1. AgZn2GaS4 (No. 42): N12-SX theoretical band gap 2.77 eV
2. GaAl3BP5 (No. 160): DFT (PBEsol) volume 18.6 Å³ per atom
3. Zn4SiGe3O12 (No. 8), (010) in-plane biaxial strain of +3%: r2SCAN meta-GGA volume 13.7 Å³ per atom
4. Ca2GeO4 (No. 40): rigid-ion Morse (force field) volume 13.6 Å³ per atom [experiment: Ca2GeO4 (Pnma): volume 14.46 Å³/atom (295 K, diffraction)]
5. La5ScP6 (No. 12): PET-OMAD-S (machine-learned potential) lowest optical phonon at the zone centre (negative if imaginary) 76.50 cm⁻¹
6. CdSnZn2O4 (No. 10): MACE-MPA-0 (machine-learned potential) shear modulus (Hill average) 27.82 GPa, Young's modulus (Hill average) 76.88 GPa, Poisson's ratio (Hill average) 0.382, longitudinal speed of sound in a polycrystal 4.549 km/s, transverse speed of sound in a polycrystal 1.990 km/s, elastic Debye temperature 287.6 K
7. MgV2P2O10 (No. 12), +1% strain applied along the [010] axis: DFT (PBEsol) largest spin moment on one atom 0.674 μB, energy relative to the unstrained cell 0.901 meV/atom, uniaxial stress, positive in tension 2.564 GPa
8. BaLa2O4 (No. 63), +1.5% strain applied along the [100] axis: GW (G0W0 from r2SCAN) theoretical smallest direct gap 3.957 eV
9. K2Au2HfTe4 (C222): DFT (PBEsol) onset of strong absorption (10 per μm) 1.516 eV, reflectance at 589 nm 38.24 %, refractive index at 589 nm 3.501, extinction coefficient at 589 nm 1.554, refractive index at 193 nm 1.705, extinction coefficient at 193 nm 1.920
10. Cu5Sn (R32): r2SCAN meta-GGA density 9.166 g/cm³, mean distance to the nearest neighbour 2.606 Å, lattice constant a 4.598 Å, lattice constant c 12.95 Å, mean distance from the Cu site to its 12 nearest neighbours 2.650 Å
11. SnP (No. 166): r2SCAN+rVV10 volume 26.9 Å³ per atom
12. GaBiSe (No. 166): rev-vdW-DF2 formation energy -0.19 eV per atom
13. LaIr2GaSi (No. 107): rMS-RPBEl formation energy -0.90 eV per atom
14. TiVO4 (No. 26): DFT (PBEsol) formation energy -2.68 eV per atom
15. Sb2SSe2 (P-3m1): DFT-LDA volume 25.6 Å³ per atom
16. LiNbIrAl (No. 111), (100) in-plane biaxial strain of +1.6%: MN15-L density of states within about 0.4 eV of the Fermi level 0.246 states/eV per atom
17. LuFe2 (No. 227): DFT (PBEsol) lattice constant a 7.009 Å, density 11.06 g/cm³, mean distance to the nearest neighbour 2.621 Å [experiment: a = 7.222 Å (C15 Cu2Mg type)]
18. Mn8Co10NiPd (No. 139), pressurized to 2.5 GPa: r2SCAN meta-GGA theoretical band gap 0.00 eV
19. ordered Si0.5Ge0.5 (No. 115): r2SCAN meta-GGA elastic constant C33 147.7 GPa, elastic constant C44 75.52 GPa, Poisson's ratio (Hill average) 0.203, Vickers hardness (empirical estimate) 9.478 GPa, longitudinal speed of sound in a polycrystal 6.558 km/s, transverse speed of sound in a polycrystal 4.003 km/s
20. HfTe5 (No. 63), uniaxially strained by -4.5% along [100], zero transverse strain: DFT-LDA theoretical band gap 0.00 eV [experiment: unstrained HfTe5 (Cmcm): band gap 0.02 eV (single crystal, Arrhenius fit of resistance)]
21. InSnCrF6 (No. 143): rVV10 (remark: doubtful) hole mass (harmonic mean over directions) 6.309 m_e
22. Pb2Cd3SnSe6 (No. 156): vdW-DF3-opt1 (remark: doubtful: it includes the strain energy of another functional's geometry) formation energy -0.50 eV per atom
23. Ir3Co (I4/mmm): DFT (PBEsol) lattice constant a 3.747 Å, lattice constant c 7.517 Å, density 20.00 g/cm³, mean distance to the nearest neighbour 2.650 Å, shortest distance from Co to its first shell of neighbours 2.650 Å, longest distance from Co to its first shell of neighbours 2.654 Å
24. HgMg2Te3 (No. 44): AM05 theoretical band gap 1.33 eV